When FeCo2Ni4Au (space group Pmm2) (+2% biaxial strain in the (100) plane, other dimensions held) is calculated with DFT-PBEsol, the electronic density of states near the Fermi level (within about 0.2 eV) is 1.062 states/eV per atom, the degree of spin polarisation around EF is -68.99 %, the highest spin magnetic moment among all atomic sites is 2.735 Bohr magnetons, the elastic strain energy is 11.88 meV/atom and the mean in-plane stress σ∥ (positive = tensile) is 8.199 GPa.
When MoSiC2 (space group P3m1) (+1.5% uniaxial strain along [0001]) is calculated with DFT-PBEsol, the electronic density of states near the Fermi level (within about 0.2 eV) is 0.294 states/eV per atom, the average vF is 3.764 10⁵ m/s, the elastic strain energy is 3.227 meV/atom and the σ_uniaxial (tensile > 0) is 5.828 GPa.
When SnC (space group P3m1) is calculated with rSCAN, the electronic density of states near the Fermi level (within about 0.2 eV) is 0.087 states/eV per atom.
We ran rev-vdW-DF2 on MoReS4 (space group P-6m2) (at 4 GPa) and found that its electronic density of states near the Fermi level (within about 0.2 eV) is 0.473 states/eV per atom.
We ran DFT-PBE on SrLuAl4Ge4 (space group P2/m) (+0.8% biaxial strain in the (001) plane) and found that its electronic density of states near the Fermi level (within about 0.2 eV) is 0.222 states/eV per atom and its mean in-plane stress σ∥ (positive = tensile) is 0.925 GPa.
We ran DFT-PBEsol on Be3Mg (space group P-6m2) and found that its electronic density of states near the Fermi level (within about 0.2 eV) is 0.145 states/eV per atom.
We ran DFT-r2SCAN on Sr2TiNbO6 (space group P4/mmm) (-1.5% biaxial strain in the (001) plane) and found that its electronic density of states near the Fermi level (within about 0.2 eV) is 0.211 states/eV per atom, its elastic strain energy is 7.442 meV/atom and its mean in-plane stress σ∥ (positive = tensile) is -6.633 GPa.
We ran RPBE on Zr3Ga2 (space group P4/mbm) and found that its electronic density of states near the Fermi level (within about 0.2 eV) is 1.109 states/eV per atom.
We ran optB88-vdW on VMoC2 (space group P4/mmm) (on the lattice of TaMoC2) and found that its electronic density of states near the Fermi level (within about 0.2 eV) is 0.689 states/eV per atom and its average vF is 4.511 10⁵ m/s.
When CoNiGe2 (space group Pmc21) is calculated with DFT-PBEsol, the electronic density of states near the Fermi level (within about 0.2 eV) is 0.352 states/eV per atom.
We ran r2SCAN+rVV10 on a 2D slab of NbZrS2Te2 (+1.2% biaxial strain in its plane) and found that its electronic density of states near the Fermi level (within about 0.2 eV) is 0.569 states/eV per atom.
We ran SCAN on In2CuSn (space group P3m1) and found that its electronic density of states near the Fermi level (within about 0.2 eV) is 0.444 states/eV per atom and its average vF is 9.168 10⁵ m/s.
We ran DFT (LDA) on TiTaAl4 (space group Amm2) and found that its electronic density of states near the Fermi level (within about 0.2 eV) is 0.432 states/eV per atom.
We ran DFT-PBE on Janus PtSSe (+1.6% biaxial strain in the (0001) plane) (remark: doubtful) and found that its electronic density of states near the Fermi level (within about 0.2 eV) is 0.154 states/eV per atom.
We ran DFT-PBE on orthorhombic Ti3Sn (-1% biaxial strain in the (010) plane) and found that its electronic density of states near the Fermi level (within about 0.2 eV) is 0.957 states/eV per atom, its elastic strain energy is 2.269 meV/atom and its mean in-plane stress σ∥ (positive = tensile) is -1.972 GPa.
When AgCuSn (space group I4/mmm) (+2.4% uniaxial strain along [110]) is calculated with DFT (LDA), the electronic density of states near the Fermi level (within about 0.2 eV) is 0.325 states/eV per atom.
When Cd2LiGe (space group F-43m) (at 1.5 GPa) is calculated with DFT-PBEsol, the electronic density of states near the Fermi level (within about 0.2 eV) is 0.402 states/eV per atom and the average vF is 9.208 10⁵ m/s.
When HfIn3N4 (space group Pm-3m) is calculated with rSCAN, the electronic density of states near the Fermi level (within about 0.2 eV) is 0.269 states/eV per atom.
We ran DFT-PBE on Fe5Ni3Pt2 (space group R-3m) and found that its electronic density of states near the Fermi level (within about 0.2 eV) is 1.354 states/eV per atom, its degree of spin polarisation around EF is -77.77 % and its highest spin magnetic moment among all atomic sites is 2.918 Bohr magnetons.
We ran MS2 on D022-TiGa3 (space group I4/mmm) and found that its electronic density of states near the Fermi level (within about 0.2 eV) is 0.340 states/eV per atom and its average vF is 5.886 10⁵ m/s.
We ran RPBE on HfTi2Nb2N5 (space group R3m) (remark: doubtful) and found that its electronic density of states near the Fermi level (within about 0.2 eV) is 0.389 states/eV per atom.
We ran DFT-r2SCAN on body-centered cubic Li and found that its electronic density of states near the Fermi level (within about 0.2 eV) is 0.437 states/eV per atom and its average vF is 9.330 10⁵ m/s.
When AuGaNI (space group R3m) is calculated with r2SCAN+rVV10, the electronic density of states near the Fermi level (within about 0.2 eV) is 0.299 states/eV per atom and the average vF is 6.739 10⁵ m/s.
We ran WC on Hf4CN2 (space group I4/mmm) and found that its electronic density of states near the Fermi level (within about 0.2 eV) is 0.467 states/eV per atom.
We ran DFT-PBEsol on PdNi3Sn4 (space group Pm) (+1% biaxial strain in the (100) plane) and found that its electronic density of states near the Fermi level (within about 0.2 eV) is 0.295 states/eV per atom and its mean in-plane stress σ∥ (positive = tensile) is 0.784 GPa.
When B2 CuZr is calculated with DFT-PBE, the electronic density of states near the Fermi level (within about 0.2 eV) is 1.331 states/eV per atom and the average vF is 3.050 10⁵ m/s.
When Hg3As2 (space group Pn-3m) is calculated with LAK, the electronic density of states near the Fermi level (within about 0.2 eV) is 0.347 states/eV per atom.
We ran revPBE on Co3PdFe2 (space group P3m1) and found that its electronic density of states near the Fermi level (within about 0.2 eV) is 1.014 states/eV per atom, its degree of spin polarisation around EF is -69.35 % and its highest spin magnetic moment among all atomic sites is 2.687 Bohr magnetons.
When V (space group Im-3m) is calculated with PW91, the electronic density of states near the Fermi level (within about 0.2 eV) is 1.797 states/eV per atom, the average vF is 3.900 10⁵ m/s, the Drude ħω_p (rms average over x, y and z) is 8.116 eV and the ρ0λ averaged over transport directions is 3.468 10⁻¹⁶ Ω m². In the lab, it shows a plasma energy of 5.16 eV (Drude fit by eye to infrared optical constants).
We ran DFT-PBEsol on TiMoRh3Co3 (space group P4mm) (-0.8% biaxial strain in the (001) plane) and found that its electronic density of states near the Fermi level (within about 0.2 eV) is 0.769 states/eV per atom, its elastic strain energy is 2.138 meV/atom and its mean in-plane stress σ∥ (positive = tensile) is -3.591 GPa.
We ran PW91 on Rb2WCl6 (space group Fm-3m) and found that its electronic density of states near the Fermi level (within about 0.2 eV) is 1.341 states/eV per atom.
When Zr2TiNiSi4 (space group Pm) (-1% uniaxial strain along [010]) is calculated with DFT-r2SCAN, the electronic density of states near the Fermi level (within about 0.2 eV) is 0.436 states/eV per atom, the elastic strain energy is 0.949 meV/atom and the σ_uniaxial (tensile > 0) is -1.897 GPa.